{"compound": "Bi-IV", "space_group": "Cmce", "system": "-0.5% biaxial strain in the (100) plane", "method": "PBEsol", "remark": "doubtful", "energy relative to the unstrained structure [meV atom⁻¹]": 0.371}
{"compound": "HgAl2S4", "space_group": "P-42m", "method": "LDA", "remark": "doubtful: it includes the strain energy of another functional's geometry", "E_f [eV per atom]": -0.98}
{"compound": "CuPt-ordered Ga2PAs", "space_group": "R3m", "measured": "GaP0.5As0.5 (alloy, F-43m): smallest direct gap = 2.04 eV (polycrystal, 1e+17 carriers per cm³, 300 K, electroreflectance)", "method": "PBE+D3+SOC", "calculated Eg^dir [eV]": 0.678}
{"compound": "YAlO3", "space_group": "Imma", "system": "under biaxial strain of +2% in the (001) plane, other dimensions fixed", "method": "PBE", "harmonic mean of the directional hole effective masses [mₑ]": 1.079}
{"compound": "Ruddlesden-Popper Ba2PbO4", "space_group": "I4/mmm", "measured": "volume = 17.53 Å³/atom (diffraction)", "method": "PET-OMAD-S+D3(BJ) (machine-learned potential)", "atomic volume [Å3/atom]": 17.2}
{"compound": "TlPbI3", "space_group": "Pm-3m", "measured": "TlPbI3 (Cmcm): optical gap = 2.17 eV (at an unstated temperature, by optical absorption, on a single crystal)", "method": "GW (G0W0@PBE)", "calculated Eg^dir [eV]": 2.081}
{"compound": "PbFe2SnO6", "space_group": "R3", "method": "PBE", "calculated band gap Eg [eV]": 0.55}
{"compound": "PrAu2Al2", "space_group": "P4/nmm", "system": "under biaxial strain of +1.5% in the (110) plane, other dimensions fixed", "method": "SevenNet-l3i5 (machine-learned potential)", "energy relative to the unstrained structure [meV atom⁻¹]": 5.793, "⟨σ∥⟩ (tension positive) [GPa]": 2.866}
{"compound": "MoO3", "system": "two-dimensional crystal", "method": "LDA", "conduction band minimum below the vacuum level [eV]": 7.23}
{"compound": "B2PN", "system": "two-dimensional crystal, strained +3% along both in-plane axes", "method": "r²SCAN", "remark": "without LO-TO splitting", "highest Γ-point phonon frequency [cm⁻¹]": 1126}
{"compound": "HfZr3O8", "space_group": "I-42m", "system": "+2% uniaxial strain along [110]", "method": "PBEsol", "atomic volume [Å3/atom]": 11.1}
{"compound": "PdAu", "space_group": "R-3m", "system": "+1.6% (0001) biaxial strain", "method": "PBE", "remark": "without LO-TO splitting", "highest Γ-point phonon frequency [cm⁻¹]": 188}